{"formula": "SiSn", "sg": "F-43m", "xc": "DFT-PBEsol", "average volume per atom [Å^3/atom]": 26.9}
{"formula": "InBP₂", "sg": "R3m", "xc": "DFT-PBEsol", "average volume per atom [Å^3/atom]": 17.9}
{"formula": "B1 NaH", "xc": "vdW-DF-cx", "average volume per atom [Å^3/atom]": 14.5, "experiment": "volume 14.53 Å³/atom (diffraction)"}
{"formula": "ordered HfS₁.₂₅Se₀.₅Te₀.₂₅", "sg": "Cm", "xc": "PET-MAD-S 1.6 (machine-learned potential)", "average volume per atom [Å^3/atom]": 24.7}
{"formula": "rhombohedral Bi₂Se₃", "xc": "DFT (LDA)", "average volume per atom [Å^3/atom]": 27.2, "experiment": "volume 28.38 Å³/atom (diffraction)"}
{"formula": "B3 ZnO", "xc": "rigid-ion Morse (force field)", "average volume per atom [Å^3/atom]": 11.7, "experiment": "ZnO (P63mc): volume 11.90 Å³/atom (298 K, diffraction)"}
{"formula": "CoH", "sg": "Fm-3m", "xc": "PET-OMat-S (machine-learned potential)", "average volume per atom [Å^3/atom]": 6.3}
{"formula": "cubic perovskite BaTiO₃", "xc": "PET-MAD-S 1.6 (machine-learned potential)", "average volume per atom [Å^3/atom]": 12.7, "experiment": "volume 13.14 Å³/atom (298 K, diffraction)"}